Calculated properties

| Compound | Symmetry | Case | lab value | Functional | Remark | Result |
|---|---|---|---|---|---|---|
| Sc4RuPd3 | P4/mmm | - | - | r2SCAN | - | E_form -0.87 eV atom⁻¹ |
| Yb3IrC4 | C2/m | - | - | r2SCAN+rVV10 | the magnetic order is undecided | magnetic moment per atom 0.00 μ_B/atom |
| (110)-oriented YCu4Au surface | F-43m | - | - | r2SCAN | - | surface energy 1.63 J m⁻² |
| (11-20)-oriented Mg2ScAlO5 surface | R3m | - | - | G₀W₀@r2SCAN, with the vacuum from r2SCAN | - | G0W0 ionization potential of the most stable surface 7.31 eV; depth of the G0W0 conduction band minimum below the vacuum level at the most stable surface 0.73 eV |
| CsZr3CoP2Se2 | P3m1 | - | - | r2SCAN | - | calculated energy gap 0.00 eV |
| Co2TlAs2 | I4/mmm | - | - | PBEsol | - | magnetic moment per atom 0.00 μ_B/atom |
| Fe3Ir5 | Cmmm | - | - | r2SCAN | - | √⟨v_F²⟩ 2.51 10⁵ m/s; plasma frequency along the a axis 3.08 eV; plasma frequency ω_p along b 3.35 eV; plasma frequency ω_p along c 3.17 eV |
| Pd4Be3P | P4/mmm | - | - | r2SCAN | - | magnetic moment per atom 0.00 μ_B/atom |
| Ho5Si2B8 | P4/mbm | - | - | r2SCAN | - | ρ 7.73 g/cm³; energy above the convex hull of competing phases -24 meV atom⁻¹; density of states at the Fermi level 0.27 per eV per atom |
| α-Hg | R-3m | (10-11) surface | - | r2SCAN+rVV10 | - | surface energy 0.44 J m⁻² |
| triclinic CuWO4 | - | - | band gap = 2.3 eV (triclinic, wolframite-related, 300 K, optical absorption) | HSE06 | - | calculated energy gap 3.57 eV |
| Sn3Ta2NbSe6 | P6_3 | - | - | HSE06 | - | calculated energy gap 0.00 eV |